According to PBE, orthorhombic ordered Ta5Ge1.5Si1.5 in Fmm2, no. 42 (+1% uniaxial strain parallel to [001]) has an average volume per atom of 16.5 A^3/atom. At the PBEsol level, trigonal LuLaO3 in P3m1, no. 156 ((0001) biaxial strain, ε = -2%) shows an average volume per atom of 14.0 A^3/atom. At the r2SCAN level, orthorhombic ZnSiO3 in Ibam, no. 72 (-0.75% uniaxial strain parallel to [100]) shows an average volume per atom of 13.9 A^3/atom. Measurements on unstrained ZnSiO3 (C2/c) find a volume of 11.05 Å³/atom (diffraction). At the PET-OMat-S (machine-learned potential) level, trigonal Co5Ir5Ru2 in P3m1, no. 156 ((0001) biaxial strain, ε = -1.5%) shows an average volume per atom of 12.8 A^3/atom. At the PBEsol level, orthorhombic W2Ta2HfC5 in Imm2, no. 44 (+2.4% uniaxial strain parallel to [010]) shows an average volume per atom of 11.0 A^3/atom. At the PBE level, hexagonal HfSiC2 in P6_3mc, no. 186 shows an average volume per atom of 13.4 A^3/atom. At the MACE-MPA-0 (machine-learned potential) level, tetragonal Sc2YLaO6 in I-42m, no. 121 shows an average volume per atom of 13.0 A^3/atom. According to GFN1-xTB (tight binding), monoclinic ordered CoGe0.25Si0.75 in P2_1, no. 4 has an average volume per atom of 11.6 A^3/atom. At the MACE-MPA-0 (machine-learned potential) level, tetragonal ordered Zr0.2Ti0.8N in I4/m, no. 87 shows an average volume per atom of 10.2 A^3/atom. According to PBE, monoclinic Ti3Ba3O8 in C2/m, no. 12 (+1% uniaxial strain parallel to [100]) has an average volume per atom of 14.5 A^3/atom. According to vdW-DF-cx, W2MoO9 in Cmmm (+1% biaxial strain in the (010) plane) has an average volume per atom of 15.4 A^3/atom. According to PET-OMAD-S (machine-learned potential), trigonal Hg3STe2 in P3m1, no. 156 has an average volume per atom of 31.4 A^3/atom. According to r2SCAN, tetragonal FeLiPO4 in I-4, no. 82 (ferromagnetic configuration) has an average volume per atom of 11.9 A^3/atom. When FeLiPO4 (Pnma) is measured, the volume is 10.39 Å³/atom (293 K, diffraction). At the PET-OMat-S (machine-learned potential) level, monoclinic Ni3PtGeSi3 in Pm, no. 6 ((010) biaxial strain, ε = +1.2%) shows an average volume per atom of 13.4 A^3/atom. According to EAM (force field), TiMoAl4 in Amm2 (remark: doubtful: it relaxed to a cell whose proportions differ from the given one's by over 8%) has an average volume per atom of 17.2 A^3/atom. At the PBE level, monoclinic ordered Sc0.75Al0.25N in C2/m, no. 12 shows an average volume per atom of 10.8 A^3/atom.